DFT results

PET-OMat-S (machine-learned potential) gives α-Pt$_2$Si a volume per atom of 15.7 Å^3/atom. Measurements on it find a volume of 15.49 Å³/atom (diffraction).
PBE predicts that the (110) facet of alpha-SnS (5.7 Å thick film) has a conduction band minimum below the vacuum level of 4.32 eV. In the lab, SnS (Pnma) shows an electron affinity of 3.65 eV (single crystal, 300 K, XPS and IPES).
PBEsol predicts that the (11$\bar{2}$0) facet of Si$_3$CGe$_2$ [#156] (3.6 Å thick film) has a computed lowest direct bandgap of 0.694 eV.
PET-MAD-S 1.6 (machine-learned potential) gives the (001) facet of Pd$_4$Se [#114] (5.6 Å thick film) a specific surface energy of 1.20 J/m².
PBE predicts that AgSb [#123] has a DOS within ~0.4 eV of E$_F$ of 0.406 states/eV per atom.
PET-MAD-S 1.6 (machine-learned potential) predicts that Ag$_2$CuSn [#11] has a G$_{Hill}$ of 21.53 GPa, an isotropic Young's modulus in the Voigt–Reuss–Hill (VRH) scheme of 59.71 GPa, a Poisson's ratio (Hill) of 0.386, a longitudinal acoustic velocity (polycrystalline average) of 3.490 km/s, an aggregate shear-wave velocity V$_S$ of 1.502 km/s and a Debye temperature (elastic) of 195.3 K.
PBEsol predicts that the (11-20) surface of CoFe [R-3m] (5.0 Å film) has a specific surface energy of 2.73 J/m².
RPBE predicts that the (11$\bar{2}$0) facet of GaAlN$_2$ [#156] (9.4 Å thick film) has a computed band gap E$_g$ of 2.45 eV.
PBEsol predicts that the (110) surface of AlN [Fm-3m] (8.6 Å film) has an ionization potential (IP) of 4.60 eV. Measurements on AlN (P63mc) find an ionisation energy of 9.5 eV (air-exposed epitaxial film, unchanged after sputter and anneal, synchrotron ARUPS).
PBEsol gives the (010) surface of CaPbF4 [P21/m] (3.8 Å film) an average nearest-neighbor distance ⟨d$_{NN}$⟩ of 2.263 Å, a geometric slab thickness excluding atomic radii of 2.480 Å and a minimum nearest-neighbour distance of 2.207 Å.
PBEsol predicts that an As-on-Si substitution in C11b WSi$_2$ (25% As doping) has a DOS within ~0.4 eV of E$_F$ of 0.271 states/eV per atom.
PBEsol gives the (010) surface of InGa2AlP4 [Cm] (3.9 Å film) a conduction band minimum below the vacuum level of 3.84 eV.
PBEsol predicts that ZrTi$_2$N$_3$ [#164] has a lattice constant a of 3.060 Å and a lattice parameter c of 7.492 Å.
SCAN predicts that LaRu$_3$Si$_2$ [#191] (remark: doubtful: the average over energy may be far from the value at the Fermi level itself, and can even change the other way) has a DOS within ~0.4 eV of E$_F$ of 0.791 states/eV per atom.
PBE predicts that YZnAsO [P4/nmm] has an enthalpy of formation of -1.83 eV per atom.
LDA gives the (111) surface of vacancy-ordered double perovskite Rb2TeCl6 [Fm-3m] (6.1 Å film) a conduction band minimum below the vacuum level of 3.62 eV.